{"formula": "Y9In3N2", "sg": "P-3m1", "case": "(0001) surface", "xc": "r²SCAN", "remark": "on (0001), next to Y", "H2 dissociation barrier relative to the adsorbed molecule at the r2SCAN level [eV]": 0.10, "DFT-r2SCAN energy of side-by-side H2 dissociation products [eV]": -1.53, "r2SCAN TS energy for H2 dissociation relative to the gas-phase molecule and clean surface [eV]": -0.08}
{"formula": "BeZnGe2As4", "sg": "I-42m", "case": "interstitial Cl", "xc": "the study of a defect (r²SCAN, against HSE06's band edges)", "ΔEf of the defect at midgap under optimal growth conditions for its formation [eV]": 3.44, "formation energy of the interstitial with the Fermi level at midgap, referenced to the pure element [eV]": 1.36}
{"formula": "Ni2SbTe", "sg": "P-6m2", "xc": "r²SCAN+rVV10", "crystal density [g/cc]": 8.71, "energy relative to the most stable decomposition products [meV per atom]": 33, "cohesive energy (E_coh) [eV atom⁻¹]": 4.00, "D(EF) [per eV per atom]": 0.58}
{"formula": "zirconium tungstate", "sg": "P213", "case": "point defect Rh_{Zr}", "xc": "the study of a defect (r²SCAN, against HSE06's band edges)", "ΔEf of the defect at midgap under optimal growth conditions for its formation [eV]": 1.20}
{"formula": "InGeSe3 (0001) surface", "sg": "P-31m", "xc": "r²SCAN+rVV10", "E_vac − E_VBM [eV]": 6.19}
{"formula": "RuMg2Y3", "sg": "Cmmm", "xc": "r²SCAN", "crystal density [g/cc]": 4.63, "energy relative to the most stable decomposition products [meV per atom]": 11, "cohesive energy (E_coh) [eV atom⁻¹]": 3.90, "D(EF) [per eV per atom]": 0.50}
{"formula": "Bi2SeS2", "sg": "Pnma", "xc": "r²SCAN+rVV10", "V/N [A^3/atom]": 26.6}
{"formula": "La12Y11InO24(O2)12", "sg": "Cm", "xc": "r²SCAN", "shear elastic modulus [GPa]": 56, "E [GPa]": 149}
{"formula": "Ir7La2 (0001) surface", "sg": "R-3m", "xc": "r²SCAN", "remark": "on (0001), O next to La, H to Ir", "DFT-r2SCAN energy of side-by-side H2O dissociation products [eV]": -1.71}
{"formula": "HgDyRbTe3", "sg": "Cmcm", "xc": "r²SCAN", "V/N [A^3/atom]": 36.1}
{"formula": "Ga2Ti", "sg": "I41/amd", "xc": "PBEsol", "shear elastic modulus [GPa]": 77, "E [GPa]": 189}
{"formula": "V4RaO10 (001) surface", "sg": "P-1", "xc": "r²SCAN+U", "adsorption energy of H2O at a cation site [eV]": -0.53, "adsorption energy of NH3 at a cation site [eV]": -0.65, "cation-site adsorption energy of H2O relative to that of NH3 [eV]": 0.12}
{"formula": "Cs2LiLuCl6", "sg": "Fm-3m", "xc": "an estimate of Ce³⁺'s light (r²SCAN+U ΔSCF and a learned potential's force constants, scaled to measurement)", "est. Ce(III) 5d-to-4f transition energy in emission [eV]": 3.51}
{"formula": "CaGeO3", "sg": "I41/a", "expt.": "bulk modulus = 124 GPa (garnet)", "xc": "r²SCAN", "bulk modulus [GPa]": 129}
{"formula": "Sb2SiO5", "sg": "Cmc21", "xc": "HSE06", "formation energy from the elements [eV atom⁻¹]": -1.82}
{"formula": "In2CuSc", "sg": "Cmcm", "xc": "r²SCAN", "V/N [A^3/atom]": 19.7}
{"formula": "Mg7PdV8O16", "sg": "P-1", "xc": "HSE06", "crystal density [g/cc]": 4.99, "energy relative to the most stable decomposition products [meV per atom]": 143}
{"formula": "LiTaTeO6", "sg": "R3", "case": "(01-12) surface", "xc": "PBEsol", "remark": "may be polar", "surface formation energy [J/m^2]": 1.28}
{"formula": "Pd13B2", "sg": "P-1", "xc": "r²SCAN", "net magnetic moment μ [μ_B/atom]": 0.00}
{"formula": "scandium chromite", "sg": "R-3", "xc": "HSE06", "calculated bandgap [eV]": 4.78}
{"formula": "Sr4As2O", "sg": "I4/mmm", "case": "(103) surface", "xc": "r²SCAN+rVV10", "surface formation energy [J/m^2]": 0.86}
{"formula": "Cs2Y2Sb2Se9", "sg": "C2/m", "xc": "r²SCAN+rVV10", "formation energy from the elements [eV atom⁻¹]": -1.20}
{"formula": "KCdAs", "sg": "P4/nmm", "xc": "an optimally tuned hybrid with spin-orbit coupling", "calculated bandgap [eV]": 0.85}
{"formula": "CsAgPSe3", "sg": "P21/c", "expt.": "band gap = 2.55 eV (powder, 295 K, diffuse reflectance)", "xc": "r²SCAN+rVV10", "calculated bandgap [eV]": 1.81}
{"formula": "Cu3La3Sb4", "sg": "I-43d", "xc": "HSE06", "calculated smallest direct band-gap energy Eg,dir [eV]": 0.56, "calculated Eg^SOC [eV]": 0.41}
{"formula": "BiSb3S6", "sg": "P21/m", "xc": "r²SCAN+rVV10", "crystal density [g/cc]": 5.10, "energy relative to the most stable decomposition products [meV per atom]": 22, "cohesive energy (E_coh) [eV atom⁻¹]": 3.27}
{"formula": "CuLaNaTe4", "sg": "P4/nmm", "xc": "r²SCAN+rVV10", "shear elastic modulus [GPa]": 15, "E [GPa]": 39}
{"formula": "gadolinium scandium oxide", "sg": "Pnma", "xc": "an estimate of Ce³⁺'s light (r²SCAN+U ΔSCF and a learned potential's force constants)", "estimated Stokes shift for trivalent cerium [eV]": 0.47, "estimated spectral width of each of the two luminescence bands of trivalent cerium at room temperature [meV]": 279}
{"formula": "Bi2Ca2Se5", "sg": "P-3m1", "xc": "HSE06", "formation energy from the elements [eV atom⁻¹]": -1.19}
{"formula": "tetragonal moly disilicide (110) surface", "xc": "r²SCAN", "r²SCAN adsorption energy of F [eV]": -0.96}
{"formula": "C4O2N10", "sg": "P212121", "xc": "r²SCAN+rVV10", "crystal density [g/cc]": 1.92, "energy relative to the most stable decomposition products [meV per atom]": 818, "cohesive energy (E_coh) [eV atom⁻¹]": 4.75}
{"formula": "ScCo2Ga3", "sg": "Cmcm", "xc": "r²SCAN+rVV10", "Wulff shape elongation": 1.13, "equilibrium morphology flatness": 1.114, "area fraction of the dominant facet family in the Wulff shape [%]": 25, "Wulff-averaged surface energy [J/m^2]": 1.69, "E_f of a 5 nm nanoparticle [eV atom⁻¹]": -0.164, "sphericity of the Wulff shape": 0.94}